Computed values

At the r2SCAN+D4 level, a neutral missing B atom in trigonal HgB<sub>2</sub>C<sub>8</sub>N<sub>8</sub> in #164 (38-atom host supercell) shows a total magnetization of the cell of 1 Bohr magnetons and a maximum spin magnetic moment on a single atom of 0.678 Bohr magnetons.

At the DFT (PBEsol) level, trigonal CoAs<sub>2</sub>O<sub>6</sub>(10-11) surface in #162 (film 9.1 angstroms in thickness) (remark: not the ground state) shows an electron affinity of 5.7 eV.

According to DFT (LDA), tetragonal CaRuRhC<sub>2</sub> in #119 has a density of states within about 0.2 eV of the Fermi energy of 0.352 states/eV per atom.

At the r2SCAN+rVV10 level, a neutral Ag-on-Al antisite (site 3 of 6) in NiAgCu2Al6 in Cm (30-atom cell) shows a density of states within about 0.4 eV of the Fermi energy of 0.210 states/eV per atom.

According to HSE06+D3(BJ), a nanosheet of monoclinic In<sub>2</sub>Ga<sub>4</sub>Te<sub>5</sub>Se in #8 (2-layer) has a calculated smallest direct gap of 1.958 eV and a directional harmonic mean hole mass ⟨1/m<sub>h</sub>*⟩⁻¹ of 0.599 m0.

According to WC, HfAuAl in P-6m2 (remark: doubtful) has a density of states within about 0.4 eV of the Fermi energy of 0.501 states/eV per atom.

At the DFT (r2SCAN) level, a substitutional As impurity at the Ge site (5-fold site) in orthorhombic ThIr<sub>2</sub>Ge<sub>2</sub> in #67 (sublattice concentration 1/12) shows a substitution energy E<sub>sub</sub> of 0.0 eV.

According to DFT (LDA), tetragonal Ga<sub>2</sub>SnTe(110) surface in #122 (film 13.1 angstroms in thickness) has an electron affinity of 4.2 eV.

At the DFT (r2SCAN) level, a neutral missing Se atom in a sheet of Hf<sub>2</sub>SnSe<sub>6</sub> (36-atom host supercell) shows an ionisation energy of 6.0 eV.

At the DFT (r2SCAN) level, Rb2P2MnS6 in P21/c shows a V/N of 26 Å^3/atom. As measured, it has a volume of 25.81 Å³/atom (293 K, diffraction).

At the DFT (PBEsol) level, a neutral missing Al atom (site 1 of 5) in orthorhombic GaAl<sub>7</sub>N<sub>8</sub> in #38 (48-atom host supercell) (remark: doubtful) shows a total magnetization of the cell of 0.387 Bohr magnetons and a maximum spin magnetic moment on a single atom of 0.040 Bohr magnetons.

According to DFT (LDA), hexagonal MoCo<sub>5</sub>(10-10) surface in #189 (film 15.1 angstroms in thickness) has a density of states within about 0.2 eV of the Fermi energy of 1.431 states/eV per atom, a spin polarization P close to the Fermi level of -33.36 % and a maximum spin magnetic moment on a single atom of 1.428 Bohr magnetons.

According to PET-OMat-S (machine-learned potential), monoclinic MgAg<sub>8</sub>In<sub>2</sub> in #12 has a formation energy per atom of -0.1 eV atom⁻¹.

According to HSE06+D3(BJ), monoclinic NbW<sub>4</sub>S<sub>10</sub> in #8 (remark: doubtful: it includes the strain energy of another functional's geometry) has a formation energy per atom of -1.1 eV atom⁻¹.

According to DFT (LDA), MgAg2GeO4 in I-4 (remark: doubtful: it includes the strain energy of another functional's geometry) has a formation energy per atom of -1.5 eV atom⁻¹.

At the DFT (r2SCAN) level, a neutral missing Co atom (next to 6 Co, 2 Ru and 4 Ta) in tetragonal Ta<sub>2</sub>Ru<sub>3</sub>Co<sub>3</sub> in #99 (32-atom host supercell) shows an avg. 1NN radial relaxation around the defect (+ outward, − inward) of -0.003 angstrom and a largest host-atom relaxation distance of 0.098 angstrom.